First-principles data

Compound	Space group	Theory	Remark	Result	observed
rhombohedral Y4Pd3	R-3m, No. 166	r2SCAN	-	bulk resistivity times mean free path along the axis where the product is largest 15.4 ×10⁻¹⁶ Ω m²	-
orthorhombic Mo2O4(P2O7)	Pnma, No. 62	HSE06	-	theoretical lowest direct bandgap 4.31 eV; theoretical E_g^SOC 4.22 eV	-
tetragonal Pu2Ti2O5S2	I4/mmm, No. 139	r2SCAN	-	EFG V_zz (Ti) 2.72 ×10²¹ V/m²; EFG asymmetry (Ti) 0.00; magnitude of the Ti quadrupole coupling constant 16.2 MHz; maximum titanium nuclear quadrupole resonance (NQR) frequency 3.48 MHz; EFG V_zz (S) 0.46 ×10²¹ V/m²; EFG asymmetry (S) 0.00	-
tetragonal Fe2PaWO8	I-4m2, No. 119	r²SCAN+U	-	E above hull 217 meV per atom; crystallographic density D_x 7.44 g cm⁻³	-
monoclinic CsYGeSe3	P21/m, No. 11	r²SCAN+rVV10	-	ΔE(VB1–VB2) 0.40 eV	-
monoclinic NaCaMnCl5	C2/c, No. 15	r²SCAN+U+rVV10	-	antiferromagnetic transition temperature 0.86 K; mean-field transition temperature T_MF 1.4 K; paramagnetic Curie temperature θ_p -1.7 K; total magnon bandwidth W_mag 0.15 meV	-
C14H8Br2S2	C2/c	r²SCAN+rVV10	-	minimum C–H interatomic distance 1.08 Å; nearest-neighbour spacing d(C–C) 1.39 Å; minimum C–S interatomic distance 1.75 Å; minimum C–Br interatomic distance 1.90 Å	-
Cu2Ag3	P4/nmm	r2SCAN	metallic, and in good metals electrons carry most of the heat	Pugh's ductility index (B/G) 3.70; compressional wave velocity 4.01 km s⁻¹; shear-wave speed c_s 1.78 km s⁻¹; average acoustic velocity 2.01 km s⁻¹; θ_Debye 243 K; glass limit of κ_lat 0.69 W/m-K	-
tetragonal Ta4NiSi	P4/mcc, No. 124	r2SCAN	-	N(E_F) with SOC 0.62 per eV per atom; cohesion energy calculated with SO coupling 7.00 eV atom⁻¹	-
orthorhombic Pd6Al5	Immm, No. 71	r2SCAN	-	interband ε_2 at 0.5 eV 101; interband ε_2 at 0.75 eV 54; interband ε_2 at 1 eV 30; interband ε_2 at 1.25 eV 17; interband ε_2 at 1.5 eV 12; interband ε_2 at 2 eV 7.1	-
monoclinic CdMnBr4	P2/m, No. 10	r²SCAN+U+rVV10	-	theoretical bandgap 3.25 eV	-
rhombohedral LiTbSe2	R-3m, No. 166	r²SCAN shifted to the HSE06 gap	-	RI (long-wavelength limit) 2.46; ε_inf 6.07; index of refraction at 589 nm 2.63; long-wavelength birefringence 0.107; birefringence (λ = 589 nm) 0.144; direct absorption onset at α = 1 μm⁻¹ 3.52 eV	-
orthorhombic Pd6Ag5Sb	Immm, No. 71	r2SCAN	-	interband ε_2 at 3 eV 8.5; interband ε_2 at 5 eV 5.0	-
monoclinic Ba4Rh3O10	P21/c, No. 14	r2SCAN	-	saturation magnetization 0.14 T; spin polarization ratio at the Fermi level -100 %	-
orthorhombic IrS2	Pnma, No. 62	r²SCAN shifted to the HSE06 gap	-	refractive index at 589 nm for light polarized along a 4.83; index of refraction along b at a wavelength of 589 nm 4.35; refractive index along the c axis at 589 nm 4.15	-
trigonal ordered W0.75Mo0.25Te0.5Se0.5S	P3m1, No. 156	r²SCAN+rVV10	-	interband ε_2 at 0.5 eV 0.04; interband ε_2 at 0.75 eV 0.11; interband ε_2 at 1 eV 1.2; interband ε_2 at 1.25 eV 2.2; interband ε_2 at 1.5 eV 3.7; interband ε_2 at 2 eV 8.4	-
monoclinic K2MoO3(C2O4)·H2O	P21/c, No. 14	r²SCAN+U+rVV10 shifted to the HSE06 gap	-	direct absorption onset at α = 1 μm⁻¹ 4.53 eV; theoretical offset of the absorption onset above the band gap 0.06 eV; direct absorption onset at α = 10 μm⁻¹ 5.08 eV; 589 nm absorption coefficient due to k-conserving transitions 0.00 per μm; theoretical maximum power conversion efficiency of a 0.5 μm thick solar cell from direct absorption 0.0 %	-
hexagonal LaPd2Ag3	P6/mmm, No. 191	r2SCAN	-	unscreened intraband plasma energy 3.89 eV; minimum unscreened ħω_p over polarizations 3.28 eV; lowest plasmon energy 7.17 eV; −ε′/ε″ (633 nm) 0.35; solar absorptance α_s (opaque) 36 %; visible light transmittance of a 10 nm film 37 %	-
cubic CuNi4S8	F-43m, No. 216	r2SCAN	-	interband ε_2 at 3 eV 11; interband ε_2 at 5 eV 4.3	-
LaCe3N4	Cmmm	r2SCAN	-	minimum Ce–N interatomic distance 2.49 Å; minimum La–N interatomic distance 2.64 Å	-
trigonal Np2PON	P3m1, No. 156	r²SCAN shifted to the HSE06 gap	-	theoretical offset of the absorption onset above the band gap 0.21 eV; direct absorption onset at α = 10 μm⁻¹ 1.81 eV; 589 nm absorption coefficient due to k-conserving transitions 34 per μm; theoretical maximum power conversion efficiency of a 0.5 μm thick solar cell from direct absorption 26.2 %	-
tetragonal Ba2SrCu2	P4/mbm, No. 127	r2SCAN	-	width of the energy range where the principal components of Re ε differ in sign 0.00 eV; average interband contribution to Im(ε) in the 800–2500 nm range 35	-
Nb3C2	Fddd	r2SCAN	-	elastic constant C11 372 GPa; elastic constant C12 185 GPa; elastic constant C13 148 GPa; elastic constant C22 403 GPa; elastic constant C23 130 GPa; elastic constant C33 423 GPa	-
BiAuO2	R-3m	r2SCAN	-	V/N 18.4 Å³ per atom	-
orthorhombic AmZrO3	Pnma, No. 62	r2SCAN	-	absolute value of the spin moment μ_S at the Am site (SOC included) 5.89 Bohr magnetons	-
tetragonal MgNi9Ge2	P4/mmm, No. 123	r2SCAN	-	σ_abs/V for a small spherical nanoparticle in water at λ = 400–700 nm 16 μm²/μm³; σ_abs/V for a small spherical nanoparticle in water at λ = 700–1350 nm 2.9 μm²/μm³	-
trigonal ZrTaAlC	P-3m1, No. 164	r2SCAN	-	reflection dip wavelength λ_dip 540 nm; R_min at the reflectivity dip 43 %	-
monoclinic Ba2CuAgAu6	C2/m, No. 12	r2SCAN	-	width of the energy range where the principal components of Re ε differ in sign 0.00 eV; average interband contribution to Im(ε) in the 800–2500 nm range 31	-
cubic ordered CsBr0.25Cl0.75	Pm-3m, No. 221	r²SCAN+rVV10	-	m_e* 0.41 m₀	-
tetragonal Ba2Ag3ZnBi4	P-4m2, No. 115	r²SCAN+rVV10	-	average Bader volume of Ba 29.3 Å^3; average Bader volume of Ag 24.0 Å^3; average Bader volume of Zn 19.8 Å^3; average Bader volume of Bi 34.1 Å^3	-
GdScO3	P63/mmc	r2SCAN	-	Pugh's ductility index (B/G) 2.24; compressional wave velocity 6.56 km s⁻¹; shear-wave speed c_s 3.47 km s⁻¹; average acoustic velocity 3.88 km s⁻¹; θ_Debye 480 K; glass limit of κ_lat 1.3 W/m-K	GdScO3 (Pnma): longitudinal speed of sound = 6.567 km/s, transverse speed of sound = 3.554 km/s
tetragonal Cu2SiTe4	I-42m, No. 121	r²SCAN+rVV10	-	Cu 3d contribution to N(E_F) in states per eV per Cu atom 0.35; Si 3p contribution to N(E_F) in states per eV per Si atom 0.067; Te 5s contribution to N(E_F) in states per eV per Te atom 0.008; Te 5p contribution to N(E_F) in states per eV per Te atom 0.78	-